GaSnSb (P-3m1) / DFT (r2SCAN) / density of states within about 0.2 eV of the Fermi level 0.019 states/eV per atom
Co1 H2 Ti2 (I4/mmm, No. 139) / rev-vdW-DF2 / volume 9.4 Å³ per atom
BaNi3Zn2 (P6/mmm) / AM05 / volume 15.6 Å³ per atom
beta-gallium(III) selenide (Cc, No. 9) / hybrid DFT (HSE06) / computed smallest direct gap 2.125 eV [expt.: band gap = 1.98 eV (β, 300 K, electrical)]
YAuSi (P-62m) / DFT (r2SCAN) / density of states within about 0.2 eV of the Fermi level 0.154 states/eV per atom
PdAu2InSb (P3m1), on the lattice of PdNi2InSb / hybrid DFT (HSE06) / density of states within about 0.2 eV of the Fermi level 0.194 states/eV per atom
Sc2AlN3 (P-3m1), +0.8% biaxial strain in the (0001) plane / PET-OMat-S (machine-learned potential) / energy relative to the unstrained cell 2.015 meV/atom / mean in-plane stress, positive in tension 3.786 GPa
Cu1 Mg1 Ni1 Zn1 (F-43m, No. 216), 5 GPa / PET-OMat-S (machine-learned potential) / volume 12.8 Å³ per atom
ordered In0.25Ga0.75P0.75As0.25 (P3m1, No. 156) / r2SCAN+rVV10 (remark: doubtful: it includes the strain energy of another functional's geometry) / energy of formation -0.41 eV per atom
alpha-quartz GeO2 (P3121), +2.25% shear strain between [1-100] and [11-20] / M05 / computed smallest direct gap 6.572 eV [expt.: unstrained GeO2 (hexagonal, quartz type, P3121): band gap = 6.6 eV]
monoclinic barium carbonate / DFT (r2SCAN) / volume 15.7 Å³ per atom [expt.: BaCO3 (Pnma): volume = 15.22 Å³/atom (diffraction)]
Cr1 F6 Ge1 In1 (P3, No. 143), at the lattice parameters of InSnCrF6 / r2SCAN+rVV10 (remark: doubtful) / lowest optical phonon at the zone centre (negative if imaginary) 64.99 cm⁻¹